## cubic CaTiO3 (Pm-3m), started as Cmmm
DFT-PBEsol results
remark: doubtful: it includes the strain energy of another functional's geometry
E_f: -3.20 eV/atom
observed: CaTiO3 (β): formation enthalpy = -1660.6 kJ/mol (298 K)

## hexagonal HfCo3C2 (P6/mmm)
revPBE results
E_f: -0.07 eV/atom

## monoclinic BaFeVF7 (C2)
DFT-r2SCAN results
calculated lowest unoccupied minus highest occupied band energy on the Brillouin-zone sampling grid (can exceed the band gap, 0 if smaller than 0.1 eV): 0.14 eV

## orthorhombic Fe2PtNi5 (Pmm2), +3% uniaxial deformation along [001], cell otherwise fixed
DFT-PBEsol results
avg. NN distance r_NN: 2.503 angstrom
shortest Ni–neighbor distance in the first coordination shell: 2.490 angstrom
longest Ni bond length in the first coordination shell: 2.614 angstrom

## hexagonal TaNb5N6 (P-6m2)
MACE-MPA-0 (machine-learned potential) results
bulk elastic modulus: 348 GPa

## tetragonal mercury(I) bromide (I4/mmm)
r²SCAN+D3(BJ) results
E_f: -0.63 eV/atom
observed: formation enthalpy = -49.2 kcal/mol for Hg2Br2, or -0.533 eV/atom (298 K)

## B1 lithium chloride, +2% (001) biaxial strain, out-of-plane dimension fixed
r²SCAN+D3(BJ) results
strain energy per atom: 3.091 meV per atom
average in-plane stress (tensile positive): 1.613 GPa

## θ-CuGa2, -1.5% (001) biaxial strain
MACE-MPA-0 (machine-learned potential) results
mean atomic volume: 15.5 Å³ per atom
observed: unstrained CuGa2 (P4/mmm): volume = 15.59 Å³/atom (diffraction)

## gallium(III) arsenide, +1.2% (110) biaxial strain
DFT (LDA) results
mean atomic volume: 22.7 Å³ per atom
observed: unstrained GaAs (F-43m): volume = 22.59 Å³/atom (diffraction)

## B20 ruthenium monosilicide, +3% uniaxial deformation along [111], cell otherwise fixed
rSCAN results
calculated E_g (direct): 0.340 eV
observed: unstrained RuSi (P213): band gap = 0.31 eV (activated resistivity)

## elpasolite cesium lithium lanthanum chloride, lattice fixed to that of Cs2LiYCl6
DFT-PBE results
remark: without LO-TO splitting
maximum zone-center phonon frequency (no LO-TO splitting): 276 cm⁻¹

## monoclinic Mo3CrN4 (C2/m), +0.5% [0001] uniaxial strain
DFT-PBEsol results
calculated electronic band gap: 0.00 eV

## VPt2Si3 (Pmc21)
MACE-MPA-0 (machine-learned potential) results
G_Hill: 76.41 GPa
aggregate Young's modulus Y (VRH): 199.8 GPa
Voigt-Reuss-Hill Poisson ratio ν_VRH: 0.307
speed of sound (longitudinal, polycrystalline): 5.228 km/s
S-wave velocity of the polycrystalline material: 2.758 km/s
Debye temperature from elastic constants: 376.7 K

## orthorhombic Cr4O5 (Cmcm)
DFT-PBE results
remark: doubtful: the average over energy may be far from the value at the Fermi level itself, and can even change the other way
density of states within about 0.4 eV of the Fermi energy: 0.339 states/eV per atom
spin polarisation in the vicinity of the Fermi level: 41.06 %

## SnCdS2 (P4mm), at 1.5 GPa
DFT-PBEsol results
average Fermi velocity: 4.010 10⁵ m/s

## ordered Cd0.25Mg0.75O, 2D form
RPBE results
orientationally averaged effective hole mass (harmonic average): 1.701 mₑ

## rhombohedral SnZnSSe (R3m)
vdW-DF-cx results
electron band mass: 0.50 mₑ

## monoclinic ordered Sn0.125Ge0.125Si0.75 (Cm)
PBE0@PBE results
calculated E_g (direct): 1.857 eV

## triclinic KCoP2O7 (P-1)
DFT-r2SCAN results
largest atomic spin magnetic moment: 3.060 μB

## YSc2InN4 (R-3m), -1.2% uniaxial strain along [0001]
optB88-vdW results
orientationally averaged effective hole mass (harmonic average): 0.545 mₑ

## ReO3 (P6322)
MACE-MPA-0 (machine-learned potential) results
E_f: -1.69 eV/atom
observed: ReO3 (Pm-3m): formation enthalpy = -1.584 eV/atom (298 K)

## zinc-blende Si0.5Ge0.5 (F-43m)
DFT-PBEsol results
ρ: 3.898 g/cc
avg. NN distance r_NN: 2.406 angstrom
lattice constant a: 5.557 angstrom
minimum distance from Si to any other atom: 2.406 angstrom

## chalcostibite copper antimony disulphide, +1.6% (001) biaxial strain
DFT-PBE results
orientationally averaged effective hole mass (harmonic average): 2.078 mₑ
strain energy per atom: 2.735 meV per atom
average in-plane stress (tensile positive): 1.343 GPa

## cubic IrPt (Pm-3m), lattice fixed to that of CoPt
DFT-r2SCAN results
density of states within about 0.2 eV of the Fermi energy: 1.193 states/eV per atom

## orthorhombic HFeSe2 (Pnnm), +1.6% (001) biaxial strain
PW91 results
density of states within about 0.2 eV of the Fermi energy: 0.468 states/eV per atom
spin polarisation in the vicinity of the Fermi level: -21.59 %
largest atomic spin magnetic moment: 0.925 μB

## brookite titania, +1.5% [010] uniaxial strain
GFN1-xTB (tight binding) results
remark: doubtful
electron band mass: 2.84 mₑ
observed: unstrained TiO2 (anatase, I41/amd): electron mass = 1 m_e (approximate)

## Sc3InN4 (P4/mmm)
PBE0 results
calculated E_g (direct): 2.042 eV

## cubic cesium hexabromoselenate(IV) (Fm-3m), -2.4% [111] uniaxial strain
DFT-PBEsol results
strain energy per atom: 1.372 meV per atom
uniaxial tensile stress (negative in compression): -0.526 GPa

## monoclinic GeSi2N4 (Cc), -0.8% [100] uniaxial strain
DFT-PBE results
mean atomic volume: 10.3 Å³ per atom

## tetragonal ordered Hf0.75Zr0.25O2 (P-4m2), +1.6% (110) biaxial strain
DFT (LDA) results
lattice constant a: 3.553 angstrom
lattice parameter c: 10.33 angstrom
ρ: 9.613 g/cc
avg. NN distance r_NN: 2.055 angstrom
shortest Hf–neighbor distance in the first coordination shell: 2.052 angstrom
longest Hf bond length in the first coordination shell: 2.355 angstrom

## cubic BaZr3 (Fm-3m)
DFT-PBE results
remark: doubtful
density of states within about 0.2 eV of the Fermi energy: 1.497 states/eV per atom
average Fermi velocity: 2.262 10⁵ m/s

## monoclinic HgPb2Sn (Cm), at a pressure of 4.5 GPa
DFT-PBEsol results
longest Pb bond length in the first coordination shell: 3.448 angstrom
volumetric change: -7.315 %